Q: What does PBEsol give for KZr2TaON3 (space group R3m, #160)?
A: The shear modulus is 99 GPa and the E is 250 GPa.

Task: estimate the r2SCAN+rVV10 result for Ga10Se13 (space group R3, #146).
Answer: ΔHf -0.67 eV/atom

Q: What does r²SCAN give for K3Gd3O5NH (space group Cm, #8)?
A: The shear modulus is 47 GPa and the E is 119 GPa.

Q: What does r²SCAN give for interstitial H in Fe2Pt (space group Cmmm)?
A: The binding energy of a single interstitial H atom is -0.14 eV, the effective volume of one added hydrogen atom is 1.1 Å³, the net cell magnetic moment change ΔM for one added H atom is -0.10 Bohr magnetons and the net moment loss −ΔM on addition of one H atom is 0.10 Bohr magnetons.

Q: What does r²SCAN give for GdSiPN4 (space group I-4, #82)?
A: The theoretical density is 5.28 g/cm3, the E_hull (compound itself excluded from the hull) is 97 meV/atom and the cohesive energy is 5.71 eV/atom.

Task: estimate the r2SCAN+U result for Ni2SiO4 (nickel(II) orthosilicate) (space group Imma, #74).
Answer: average volume per atom 9.5 Å^3/atom
Measurements on Ni2SiO4 (Pnma) find a volume of 10.11 Å³/atom (diffraction).

Task: estimate the HSE06 with spin-orbit coupling result for NaAgSnTe2 (space group Pnma, #62).
Answer: Eg,dir − Eg (HSE06+SOC) 0.00 eV and HSE06 band gap reduction due to spin-orbit coupling 0.12 eV

Q: What does r²SCAN give for In4Nb7Mo5O24 (space group Amm2, #38)?
A: The average volume per atom is 15.1 Å^3/atom.

Task: estimate the r²SCAN result for Tb4Zn13 (space group Im-3m, #229).
Answer: theoretical density 7.95 g/cm3, E_hull (compound itself excluded from the hull) 89 meV/atom and DOS at the Fermi level 0.61 per eV per atom

Q: What does r²SCAN give for a H interstitial defect in VOs (space group Pm-3m, #221)?
A: The binding energy of a single interstitial H atom is -0.51 eV, the effective volume of one added hydrogen atom is 2.3 Å³ and the net cell magnetic moment change ΔM for one added H atom is -0.78 Bohr magnetons.

Q: What does r²SCAN give for half-Heusler NbRuSb (space group F-43m, #216) (elements: metals)?
A: The minimum swap energy ΔE_swap over pairs of unlike atoms is 3.45 eV.

Task: estimate the r2SCAN+rVV10 result for the (101) surface plane of Li3In3SiTe4Se4 (space group Pc, #7).
Answer: γ_surf 0.41 J/m²

Task: estimate the r²SCAN result for GdAg7NbV7O8F32 (space group P1, #1) (remark: the magnetic order is undecided).
Answer: magnetization M 0.15 μB per atom

Task: estimate the r²SCAN result for Sr10(O2)(PO4)6 (space group P-3, #147).
Answer: calculated energy band gap 3.24 eV

Q: What does r2SCAN+rVV10 give for Ac5Sb4F3 (space group P-1)?
A: The shear modulus is 32 GPa and the E is 80 GPa.

Task: estimate the r2SCAN+rVV10 result for the (010) surface plane of Cs2GeAs2 (space group Ibam, #72) (remark: about 0.5 eV less on a face of like energy).
Answer: semilocal ionization energy 2.43 eV and electron affinity χ from a semilocal functional 1.33 eV

Q: What does NEVPT2 give for wurtz-stannite Ag2CdGeS4?
A: The Co²⁺ ⁴A_2 → ⁴T_1(F) transition energy is 0.8 eV and the energy of the ⁴T_1(⁴P) absorption band of Co²⁺ is 2.34 eV.

Q: What does r²SCAN give for the (112) surface of ZrAl2Si (space group Pmma)?
A: The γ_surf is 1.16 J/m².

Q: What does r2SCAN+rVV10 give for the (110) surface plane of ScP (scandium phosphide) (space group F-43m, #216)?
A: The VBM depth below vacuum is 4.91 eV.

Q: What does r2SCAN+rVV10 give for NaNd2Co2Si2 (space group I4/mmm) (remark: 4f moments left out; the magnetic order is undecided)?
A: The magnetization M is 0.17 μB per atom.

Q: What does PBEsol give for CeAl4 (space group I4/mmm, #139) (remark: the magnetic order is undecided)?
A: The largest local moment is 0.59 Bohr magnetons, the magnetisation μ0M is 0.00 T, the absolute spin polarisation at the Fermi level is 0.00 % and the lowest energy among non-FM spin configurations, referenced to FM is -2 meV per magnetic atom.

Q: What does r²SCAN give for SiAs2O7 (space group P21, #4)?
A: The average volume per atom is 12.2 Å^3/atom.

Q: What does HSE06 give for ZrAsN (space group Cmcm, #63)?
A: The calculated energy band gap is 0.00 eV.

Task: estimate the r²SCAN result for SmTiO2N (space group Pmc21, #26) (remark: 4f moments left out).
Answer: magnetization M 0.00 μB per atom